Computed values

When HgLiC12 (space group #191) is calculated with PBEsol, the density of electronic states g(E) within roughly 0.4 eV on either side of the Fermi level is 0.132 states/eV per atom, the GH is 70.00 GPa, the Hill-averaged Young's modulus is 168.5 GPa, the second-order elastic constant C11 is 667.0 GPa, the second-order elastic constant C12 is 115.8 GPa and the second-order elastic constant C13 is -0.39 GPa.

When YFe3 (space group R-3m) (-1.6% biaxial strain in the (0001) plane) is calculated with PBE, the density of electronic states g(E) within roughly 0.4 eV on either side of the Fermi level is 1.021 states/eV per atom, the spin polarization near the Fermi level is -15.86 %, the maximum local spin moment is 2.193 Bohr magnetons, the strain energy is 4.924 meV/atom and the average in-plane stress (σxx + σyy)/2 (tensile > 0) is -3.227 GPa. Measurements on unstrained YFe3 (R-3m) find an ordered moment of 1.77 μB (polycrystal, for Fe, 2 K, mean over Fe sites).

We ran optB88-vdW on Fe4Ba2S3Se3 (space group #38) (+1.5% [010]/[001] shear strain) (remark: doubtful) and found that its density of electronic states g(E) within roughly 0.4 eV on either side of the Fermi level is 0.662 states/eV per atom.

We ran PBE on MoTa2VO8 (space group Cm) (+1% biaxial strain in the (001) plane) and found that its density of electronic states g(E) within roughly 0.4 eV on either side of the Fermi level is 0.311 states/eV per atom, its spin polarization near the Fermi level is -17.26 %, its maximum local spin moment is 1.459 Bohr magnetons, its strain energy is 2.047 meV/atom and its average in-plane stress (σxx + σyy)/2 (tensile > 0) is 1.657 GPa.

We ran PBEsol on AlGa5N5P (space group #156) (P = 16 GPa) and found that its density of electronic states g(E) within roughly 0.4 eV on either side of the Fermi level is 0.065 states/eV per atom.

We ran PW91 on ZnMn (space group #221) (remark: not the ground state; doubtful) and found that its density of electronic states g(E) within roughly 0.4 eV on either side of the Fermi level is 0.589 states/eV per atom.

When WSiC2 (space group #6) (+1.5% axial strain in the [010] direction) is calculated with PBEsol, the density of electronic states g(E) within roughly 0.4 eV on either side of the Fermi level is 0.353 states/eV per atom.

We ran r2SCAN on Si7C (space group #12) ((001)-plane biaxial strain: +0.75%) and found that its density of electronic states g(E) within roughly 0.4 eV on either side of the Fermi level is 0.062 states/eV per atom, its strain energy is 1.501 meV/atom and its average in-plane stress (σxx + σyy)/2 (tensile > 0) is 1.798 GPa.